the titanium aluminum carbide Ti$_5$Al$_2$C$_3$ in R$\bar{3}$m was studied in DFT-r2SCAN, where its resistivity at 300 K equals 16 μΩ cm. Within DFT-PBEsol, antiperovskite Sc$_3$AlN is found to have a resistivity at 300 K of 20 μΩ cm. Experimentally, Sc3AlN (Pm-3m) has a resistivity of 41.2 μΩ cm (single crystal, film, 295 K). Within DFT-r2SCAN, HfTi2Os3 in P4/mmm is found to have a resistivity at 300 K of 5 μΩ cm. Within DFT-r2SCAN, the lithium yttrium nickel arsenide LiYNi$_2$As$_2$ in P$\bar{3}$m1 is found to have a resistivity at 300 K of 21 μΩ cm. LaRu2P2 in I4/mmm was studied in DFT-PBEsol, where its resistivity at 300 K equals 36 μΩ cm. Experimentally, LaRu2P2 (I4/mmm) has a resistivity of 110 μΩ cm (in the basal plane, 300 K, as recorded in the Material Properties Open Database). the strontium palladium phosphide Sr$_2$Pd$_4$P$_3$ in I$\bar{4}$m2 was studied in DFT-r2SCAN, where its resistivity at 300 K equals 41 μΩ cm. cubic perovskite CaPdH$_3$ was studied in DFT-r2SCAN, where its resistivity at 300 K equals 4 μΩ cm. the Cs-La-Hg compound CsLaHg$_4$ in P6/mmm was studied in DFT-r2SCAN, where its resistivity at 300 K equals 59 μΩ cm. the strontium copper iodide Sr$_2$Cu$_2$I in P$\bar{6}$m2 was studied in DFT-PBEsol, where its resistivity at 300 K equals 20 μΩ cm. the yttrium aluminum silicide Y$_2$AlSi$_2$ in Immm was studied in DFT-PBEsol, where its resistivity at 300 K equals 25 μΩ cm. Within DFT-r2SCAN, the La-Cu-Sn compound LaCuSn in P6$_3$/mmc is found to have a resistivity at 300 K of 33 μΩ cm. Within DFT-PBEsol, the Sc-Os-Zn compound Sc$_2$OsZn in Fm$\bar{3}$m is found to have a resistivity at 300 K of 15 μΩ cm.